formula & space group & system & method & remark & result & experiment \\
\hline
hexagonal LaBr$_{3}$ & - & O atom occupying a Br lattice site (O$_{\mathrm{Br}}$), 8.33% O & DD-RSH-CAM & doubtful: the cells may differ in a second way, such as a distortion that only some of them made, so their differences needn't come from the stated change & computed widest gap near the Fermi level 3.674 eV; computed gap between filled and empty levels 3.674 eV & undoped LaBr3 (P63/m): optical gap = 5.4 eV (10 K, synchrotron luminescence excitation spectra) \\
InGaS$_{3}$ & Cmc2$_{1}$, orthorhombic & 2D slab, 1 layer & r2SCAN+D3(BJ) & - & hole mass (harmonic mean over directions) 0.816 m_e & - \\
MgO & Fm-3m, cubic & Cr atom occupying a Mg lattice site (Cr$_{\mathrm{Mg}}$), 1 in 27 & GAM & - & computed widest gap near the Fermi level 1.792 eV; computed gap between filled and empty levels 0.414 eV & undoped MgO (rock-salt, Fm-3m): band gap = 7.8 eV (approximate) \\
L21 TiCo$_{2}$Al & - & (110) surface, 6.1 Å film & PBEsol & - & net magnetic moment 0.00 μB per atom & - \\
Y6CoSn2 & P31m & neutral Y-on-Sn antisite, 27-atom cell & r2SCAN & - & mean outward shift of the defect site's first shell of neighbours 0.108 Å; largest shift of a host atom 0.535 Å & - \\
Cd2SnO4 & Pbam & Ca substituting for Sn, 1 in 4 & PBEsol & - & computed widest gap near the Fermi level 0.683 eV; computed gap between filled and empty levels 0.000 eV & - \\
CoNi$_{2}$ & - & (001)-cut slab, about 12 Å thick ({111} on the underlying cubic axes), with Fe for the outermost Ni & PBEsol & - & density of states within about 0.2 eV of the Fermi level 1.026 states/eV per atom; spin polarisation near the Fermi level -61.98 %; largest spin moment on one atom 2.652 μB & - \\
Ti2ZnN & P63/mmc & (10-10) surface, 12.9 Å film & GAM & - & work function 3.85 eV & - \\
wolframite-type ferrous molybdate & - & - & r2SCAN & - & shortest distance between two atoms 1.818 Å & - \\
Chevrel-phase LaMo$_{6}$Se$_{8}$ & - & P atom occupying a Se lattice site (P$_{\mathrm{Se}}$) (4-fold site), 1 in 16 & r2SCAN & - & lattice constant a 9.555 Å; lattice constant c 12.06 Å; mean distance from the doped site to its 4 nearest neighbours 2.528 Å; change in volume per atom -0.891 % & - \\
BaSrCa$_{4}$P$_{2}$Sb$_{2}$ & I4mm, tetragonal & - & SevenNet-l3i5 (machine-learned potential) & - & transverse speed of sound in a polycrystal 1.789 km/s; elastic Debye temperature 177.6 K & - \\
chalcopyrite CdSnP$_{2}$ & - & Ti atom occupying a Sn lattice site (Ti$_{\mathrm{Sn}}$), 1 in 8 & HSE06 & - & lattice constant a 5.920 Å; lattice constant c 11.52 Å; mean distance from the doped site to its 4 nearest neighbours 2.392 Å; change in volume per atom -1.042 % & - \\
ZrRu$_{6}$P$_{4}$ & P-6m2, hexagonal & neutral vacant Ru site (Va$_{\mathrm{Ru}}$) (11-fold site), 33-atom cell, from the pure elements & MACE-MPA-0 (machine-learned potential) & - & formation energy 1.40 eV & - \\
LiTl$_{2}$TiCl$_{6}$ & R-3, rhombohedral & neutral vacant Li site (Va$_{\mathrm{Li}}$), 40-atom cell & HSE06 & - & spin polarisation near the Fermi level 43.42 %; net spin moment of the cell 3 μB; largest spin moment on one atom 0.853 μB & - \\
MgLa2Y & I-4m2 & (100) surface, 4.9 Å film & HISS & - & computed band gap 0.00 eV & - \\
Ti$_{5}$In$_{2}$Sn & I4/mmm, tetragonal & - & LDA & - & density of states within about 0.4 eV of the Fermi level 1.082 states/eV per atom & - \\